Simulation summary

In5N2P3 (space group Cm, No. 8) | PET-OMat-S (machine-learned potential) | volume: 22.1 Å³ per atom
PbSi6C4Ge3 (space group R3m, No. 160) | AM05 | volume: 14.9 Å³ per atom
Cs2LiInI6 (space group P4/mmm, No. 123) | DFT (PBEsol) | volume: 41.0 Å³ per atom
MgCdZnO3 (space group Imm2) | DFT (PBE) | volume: 13.7 Å³ per atom
Ti3SiO8 (space group C2/m), -1% biaxial strain in the (001) plane | PET-OMat-S+D3(BJ) (machine-learned potential) | volume: 9.7 Å³ per atom
tetragonal BaTiO3 (space group P4mm) | rigid-ion Morse (force field) (remark: doubtful) | volume: 12.8 Å³ per atom; vs experiment: volume 12.86 Å³/atom (diffraction)
Ag2CrO4 (space group Cmcm, No. 63) | r2SCAN meta-GGA | volume: 13.8 Å³ per atom; vs experiment: Ag2CrO4 (Pnma): volume 13.99 Å³/atom (diffraction)
VCo2Pd (space group R-3m, No. 166) | DFT (PBE) | volume: 12.3 Å³ per atom
PdCo3 (space group R-3m, No. 166) | MACE-MPA-0 (machine-learned potential) | volume: 12.2 Å³ per atom
KLiTaNbO6 (space group R3, No. 146) | DFT (PBEsol) | volume: 12.4 Å³ per atom
InGa2AlO6 (space group R3, No. 146), -1.5% uniaxial strain along [1-100] | DFT (PBE) | volume: 10.4 Å³ per atom
BaMnS3 (space group P63/mmc, No. 194), spins alternating (0001) planes | DFT (PBE) | volume: 22.5 Å³ per atom
YbC6 (space group P63/mmc, No. 194), -0.75% biaxial strain in the (0001) plane | r2SCAN meta-GGA | volume: 10.1 Å³ per atom
Li2NbSbO6 (space group R3, No. 146), R3 order with 77% unlike pairs | SevenNet-0 (machine-learned potential) | volume: 11.1 Å³ per atom
Pb (space group Fm-3m) | DFT-LDA | volume: 28.9 Å³ per atom; vs experiment: volume 30.32 Å³/atom (diffraction)
InGaO3 (space group R3c, No. 161), +3% biaxial strain in the (11-20) plane | PET-MAD-S 1.6+D3(BJ) (machine-learned potential) | volume: 11.3 Å³ per atom; vs experiment: unstrained InGaO3 (P63/mmc): volume 11.42 Å³/atom (diffraction)
Sc2YGa2N5 (space group R3m, No. 160) | PET-OMat-S (machine-learned potential) | volume: 11.4 Å³ per atom
HfNbV2Se8 (space group P2/m, No. 10) | DFT-LDA | volume: 20.0 Å³ per atom
Ni4TiGeO8 (space group F-43m, No. 216), +2.25% biaxial strain in the (111) plane | rigid-ion Morse (force field) | volume: 10.7 Å³ per atom
wurtzite GaN (space group P63mc, No. 186), +2.4% biaxial strain in the (10-10) plane | GFN1-xTB (tight binding) | volume: 13.4 Å³ per atom; vs experiment: unstrained GaN (P63mc): volume 11.52 Å³/atom (diffraction)
AlGa3P4 (space group P-43m, No. 215) | PET-OMat-S (machine-learned potential) | volume: 20.9 Å³ per atom
Sn5C3 (space group Pm, No. 6), at 3 GPa | PET-OMat-S (machine-learned potential) | volume: 18.8 Å³ per atom
defect chalcopyrite ZnIn2Se4 | DFT (PBE) | volume: 28.1 Å³ per atom; vs experiment: volume 26.60 Å³/atom (diffraction)
Ta7TiC8 (space group Pmmm, No. 47) | PET-OMat-S (machine-learned potential) | volume: 11.1 Å³ per atom